Simulation summary

At the r2SCAN+rVV10 level, a disordered solid solution of SnSe₀.₅Te₀.₅ (Pnma) shows a formation energy per atom of -0.36 eV/atom.

At the r2SCAN+U level, Ni₂AlO₄ (Fd3̄m) shows a formation energy per atom of -1.88 eV/atom.

At the r2SCAN+rVV10 level, CuPS3 (R-3) shows a formation energy per atom of -0.24 eV/atom.

According to DFT-r2SCAN, V6O13 (C2/m) has a formation energy per atom of -2.59 eV/atom. Experimentally, it has a formation enthalpy of -4455 kJ/mol.

According to DFT-r2SCAN, a disordered solid solution of La₀.₇₅Y₀.₂₅NbO₄ (C2/c) has a formation energy per atom of -3.43 eV/atom.

According to DFT-r2SCAN, a disordered solid solution of VNbO₅ (C2/c) has a formation energy per atom of -2.64 eV/atom.

At the r2SCAN+rVV10 level, Ba₅In₄Te₄S₇ (Imm2) shows a formation energy per atom of -1.57 eV/atom.

At the DFT-r2SCAN level, C49 TiSi₂ shows a formation energy per atom of -0.55 eV/atom. As measured, TiSi2 (Fddd) has a formation enthalpy of -170.9 kJ/mol (powder, high-temperature calorimetry).